DFT results

* Cs3KRb2Au3Cl3 (Cm, #8): r2SCAN meta-GGA volume 41.2 Å³/atom
* TiV2SiC4 (P3m1): vdW-DF-C09 density of states within about 0.2 eV of the Fermi level 0.380 states/eV per atom
* SrCu<sub>2</sub>GaSn (No. 44): DFT (PBEsol) formation energy -0.27 eV/atom
* FeAs<sub>2</sub>O (No. 26), -3.6% uniaxial strain along [100]: HSE06+D3(BJ) largest spin moment on one atom 3.500 μB
* Rb2AlGaSiGe (Cm): r2SCAN-L (remark: doubtful: it includes the strain energy of another functional's geometry) formation energy -0.19 eV/atom
* Ir<sub>3</sub>Ru (No. 221): rSCAN density of states within about 0.2 eV of the Fermi level 0.904 states/eV per atom
* Sr<sub>2</sub>Mg<sub>2</sub>SiGe (No. 99): TM formation energy -0.52 eV/atom
* MoAuAl (I4mm): DFT (PBEsol) density of states within about 0.2 eV of the Fermi level 0.567 states/eV per atom, mean Fermi velocity 4.024 10⁵ m/s, shear modulus (Hill average) 44.66 GPa, Young's modulus (Hill average) 124.2 GPa, elastic constant C11 297.5 GPa, elastic constant C12 131.8 GPa
* BaCuBiTe<sub>3</sub> (No. 11): r2SCAN meta-GGA formation energy -0.81 eV/atom
* ordered In<sub>0.25</sub>Al<sub>0.75</sub>As (No. 215), +1.6% uniaxial strain along [001]: PET-MAD-S 1.6 (machine-learned potential) volume 24.3 Å³/atom
* Ti<sub>2</sub>SnS<sub>5</sub>Te (No. 1): HSE06+D3(BJ) theoretical band gap 0.51 eV
* Nb<sub>10</sub>SnPb (No. 12): optB86b-vdW (remark: doubtful: it includes the strain energy of another functional's geometry) formation energy -0.02 eV/atom
* CuAu-ordered CuAlSe2 (P-4m2), +1.6% uniaxial strain along [110]: rVV10 energy relative to the unstrained cell 0.386 meV/atom, uniaxial stress, positive in tension 0.356 GPa
* Rb<sub>2</sub>CsRhF<sub>6</sub> (No. 225): PET-OMat-S+D3(BJ) (machine-learned potential) lowest optical phonon at the zone centre (negative if imaginary) -87.95 cm⁻¹
* Co<sub>4</sub>Pt<sub>5</sub> (No. 139): MACE-MPA-0 (machine-learned potential) bulk modulus 243 GPa
* MgCd<sub>2</sub>BeSe<sub>4</sub> (No. 6): PET-MAD-S 1.6 (machine-learned potential) (remark: without LO-TO splitting) highest zone-center phonon frequency 470 cm-1
* rhombohedral Ge4SSeTe2 (No. 160), under an applied pressure of 3 GPa: r2SCAN meta-GGA lowest optical phonon at the zone centre (negative if imaginary) 50.32 cm⁻¹
* delafossite ScCuO<sub>2</sub> (No. 166): r2SCAN meta-GGA (remark: without LO-TO splitting) highest zone-center phonon frequency 700 cm-1
* Bi<sub>4</sub>O<sub>7</sub> (No. 2), -1% biaxial strain in the (001) plane: DFT (PBEsol) volume 15.2 Å³/atom; vs measured: unstrained Bi4O7 (P-1): volume 15.47 Å³/atom (diffraction)
* ZnGdPtGe<sub>2</sub> (No. 119): AM05+U density of states within about 0.2 eV of the Fermi level 0.200 states/eV per atom, spin polarisation near the Fermi level -7.72 %, largest spin moment on one atom 6.923 μB
* Mg<sub>3</sub>ZnSe<sub>2</sub>Te<sub>2</sub> (No. 38): r2SCAN+rVV10 formation energy -1.06 eV/atom
* Li4BaP2 (R-3m): SevenNet-0+D3(BJ) (machine-learned potential) shear modulus (Hill average) 19.61 GPa, Young's modulus (Hill average) 49.92 GPa, elastic constant C11 83.35 GPa, elastic constant C12 26.56 GPa, elastic constant C13 10.83 GPa, elastic constant C33 70.47 GPa
* Pb2Sn2SSe3 (Pmm2), +1.5% uniaxial strain along [010], other dimensions held: DFT (PBEsol) lowest optical phonon at the zone centre (negative if imaginary) -98.38 cm⁻¹
* Hf2GeSiO8 (Cmm2): DFT (PBEsol) bulk modulus 234 GPa
* Fr<sub>2</sub>Rb<sub>2</sub>Ag<sub>4</sub>TeSe<sub>3</sub> (No. 8): PET-MAD-S 1.6+D3(BJ) (machine-learned potential) shear modulus (Hill average) 14.19 GPa, Young's modulus (Hill average) 36.51 GPa, highest zone-centre vibration of the computed cell 171.6 cm⁻¹, energy of mixing from FrRbAg2Te2 and FrRbAg2Se2 in the P-3m1 structure 6.255 meV/atom, Poisson's ratio (Hill average) 0.286, longitudinal speed of sound in a polycrystal 2.793 km/s
* HgF<sub>2</sub> (No. 62), +2% uniaxial strain along [100]: r2SCAN meta-GGA volume 13.0 Å³/atom; vs measured: unstrained HgF2 (Fm-3m): volume 14.17 Å³/atom (diffraction)
* ScPtPdZn (No. 119): revTPSS density of states within about 0.2 eV of the Fermi level 0.353 states/eV per atom, mean Fermi velocity 6.063 10⁵ m/s
* CaPbSO<sub>6</sub> (No. 149): HISS+SOC theoretical band gap 4.47 eV
* Cd<sub>3</sub>Be<sub>3</sub>Se<sub>4</sub>Te<sub>2</sub> (No. 156): HSE06 hybrid DFT theoretical smallest direct gap 1.212 eV
* SrMgS<sub>2</sub>O<sub>8</sub> (No. 148), on the lattice of BaMgS2O8: DFT (PBEsol) theoretical band gap 5.68 eV
* Ga2Al5InN8 (Pm): DFT (PBEsol) Vickers hardness (empirical estimate) 15.72 GPa, longitudinal speed of sound in a polycrystal 8.411 km/s, transverse speed of sound in a polycrystal 4.743 km/s, elastic Debye temperature 701.2 K
* ordered InAs<sub>0.5</sub>Sb<sub>0.5</sub> (No. 166): HSE06 hybrid DFT (remark: doubtful: it includes the strain energy of another functional's geometry) formation energy -0.05 eV/atom